{"compound": "HfU₂", "space_group": "P6/mmm, no. 191", "system": "NM calculation", "method": "r2SCAN meta-GGA", "average volume per atom [Å^3/atom]": 20.3}
{"compound": "FeSbSc₆", "space_group": "P2₁/m, no. 11", "method": "DFT (PBE)", "average volume per atom [Å^3/atom]": 22.8}
{"compound": "Cs₂I₃Rb", "space_group": "Immm, no. 71", "method": "HSEsol", "average volume per atom [Å^3/atom]": 53.8}
{"compound": "GeHf₂Ir", "space_group": "Pmmn, no. 59", "method": "DFT (PBE)", "average volume per atom [Å^3/atom]": 18.6}
{"compound": "BeSi₃Ta₂Zr₃", "space_group": "P6₃/mcm, no. 193", "system": "NM calculation", "method": "r2SCAN meta-GGA", "average volume per atom [Å^3/atom]": 16.5}
{"compound": "Au₂C₄N₄Pb", "space_group": "P4/mmm, no. 123", "method": "r2SCAN meta-GGA", "average volume per atom [Å^3/atom]": 17.9}
{"compound": "CoNi₃O₄", "space_group": "Pm3̄m, no. 221", "method": "r2SCAN+U", "average volume per atom [Å^3/atom]": 9.3}
{"compound": "BaCoWO6", "space_group": "P312", "method": "r2SCAN+U", "average volume per atom [Å^3/atom]": 14.3}
{"compound": "Ba4MnO4N", "space_group": "P4/nmm", "method": "r2SCAN meta-GGA", "average volume per atom [Å^3/atom]": 18.7}
{"compound": "Cs₃NbTe₄", "space_group": "P4̄2₁c, no. 114", "method": "r2SCAN meta-GGA", "average volume per atom [Å^3/atom]": 49.6}
{"compound": "Ge₃IrLa", "space_group": "I4mm, no. 107", "method": "r2SCAN meta-GGA", "average volume per atom [Å^3/atom]": 20.0}
{"compound": "Br₂ClSi", "space_group": "C2/m, no. 12", "method": "r2SCAN+D4", "average volume per atom [Å^3/atom]": 32.6}
{"compound": "Br₆NaRb₂Y", "space_group": "Fm3̄m, no. 225", "method": "r2SCAN+rVV10", "average volume per atom [Å^3/atom]": 34.5}
{"compound": "Cl₃CrK", "space_group": "Cc, no. 9", "method": "r2SCAN+U+rVV10", "average volume per atom [Å^3/atom]": 24.6}
{"compound": "CoF₉K₂Ni₂", "space_group": "P3m1, no. 156", "method": "r2SCAN+U", "average volume per atom [Å^3/atom]": 13.2}
{"compound": "UPd2Ge2", "space_group": "I4/mmm", "method": "r2SCAN meta-GGA", "average volume per atom [Å^3/atom]": 18.5}
{"compound": "BiBrPbTe₂", "space_group": "P6₃mc, no. 186", "method": "r2SCAN+rVV10", "average volume per atom [Å^3/atom]": 35.2}
{"compound": "AgCoF₅", "space_group": "C2/c, no. 15", "experimental value": "volume 13.41 Å³/atom (293 K, diffraction)", "method": "r2SCAN meta-GGA", "average volume per atom [Å^3/atom]": 13.5}
{"compound": "B₆ScW₂", "space_group": "R3̄m, no. 166", "method": "DFT (PBE)", "average volume per atom [Å^3/atom]": 9.1}
{"compound": "Pt5ZnP", "space_group": "P4/mmm", "method": "r2SCAN meta-GGA", "average volume per atom [Å^3/atom]": 15.0}
{"compound": "allabogdanite (Fe₂P)", "space_group": "Pnma, no. 62", "experimental value": "Fe2P (P-62m): volume 11.42 Å³/atom (85 K, diffraction)", "method": "r2SCAN meta-GGA", "average volume per atom [Å^3/atom]": 11.1}
{"compound": "Li₂S₃Sn", "space_group": "C2/m, no. 12", "experimental value": "Li2S3Sn (C2/c): volume 18.06 Å³/atom (296 K, diffraction)", "method": "HSEsol", "average volume per atom [Å^3/atom]": 17.6}
{"compound": "Na2CdH4", "space_group": "Fddd", "method": "r2SCAN meta-GGA", "average volume per atom [Å^3/atom]": 14.3}
{"compound": "BaBeF₄", "space_group": "F4̄3m, no. 216", "experimental value": "BaBeF4 (Pnma): volume 13.59 Å³/atom (diffraction)", "method": "r2SCAN+rVV10", "average volume per atom [Å^3/atom]": 15.0}